Computed values

BEEF-vdW predicts that trigonal Li₂BaO₂ (P3̄m1) has a volume per atom of 14 Å3/atom.
rMS-RPBEl gives Ca2Pd3Au (R-3m) a volume per atom of 20 Å3/atom.
OFR2 predicts that orthorhombic Ti₂TaMo₃ (Cmmm) has a volume per atom of 16 Å3/atom.
B3PW91 predicts that Hg2STe (Pmn21) (at 1.5 GPa) has a volume per atom of 30 Å3/atom.
r2SCAN gives Ti3Pt3PbSi2 (Imm2) a volume per atom of 18 Å3/atom.
PBEsol predicts that monoclinic CsLiSnBr₂Cl₄ (C2) has a volume per atom of 33 Å3/atom.
PBEsol predicts that rhombohedral TiV₅C₃ (R3) has a volume per atom of 11 Å3/atom.
HSE06 gives monoclinic Ga₃NSbAs (Cc) a volume per atom of 20 Å3/atom.
PBEsol gives tetragonal B₂PAs (P4̄m2) (under 8 GPa pressure) a volume per atom of 12 Å3/atom.
PBEsol gives rhombohedral YLiSTe (R3̄m) a volume per atom of 24 Å3/atom.
r2SCAN+rVV10 predicts that tetragonal TiZr₂Si₂ (P4/mbm) has a volume per atom of 18 Å3/atom.
PBEsol gives hexagonal LiVTe₂ (P6₃/mmc) ((0001) plane strained biaxially by +2%) a volume per atom of 21 Å3/atom.
HSE06 predicts that tetragonal TaRuN (P4/nmm) has a volume per atom of 12 Å3/atom.
SevenNet-0 (machine-learned potential) predicts that tetragonal MgTi₂Cr (P4/mmm) has a volume per atom of 17 Å3/atom.
Stillinger-Weber (force field) predicts that CdZn3S3Te (P3m1) has a volume per atom of 23 Å3/atom.
SCAN+rVV10 predicts that SrCa3As2 (Immm) has a volume per atom of 28 Å3/atom.
HSE06 gives orthorhombic Zr₃B₄ (Immm) a volume per atom of 12 Å3/atom.
PET-OMat-S (machine-learned potential) predicts that trigonal Pb₃Sn₃S₄Se₂ (P3m1) (uniaxial [0001] strain of +2%) has a volume per atom of 27 Å3/atom.
HSE06 predicts that Ca3WO6 (C2/m) has a volume per atom of 13 Å3/atom. In the lab, Ca3WO6 (P21/c) shows a volume of 12.91 Å³/atom (diffraction).
LDA gives rhombohedral CaAgSeCl (R3̄m) a volume per atom of 23 Å3/atom.
HSE06 predicts that CaZr2Ni2 (I4/mmm) has a volume per atom of 20 Å3/atom.
BEEF-vdW gives ZrRhPdPt (Pmmm) a volume per atom of 16 Å3/atom.
PBEsol predicts that monoclinic ordered K₃AuI₀.₅Br₁.₅ (C2) has a volume per atom of 37 Å3/atom.
HSE06 predicts that In2Ga2SbAs3 (P4mm) has a volume per atom of 23 Å3/atom.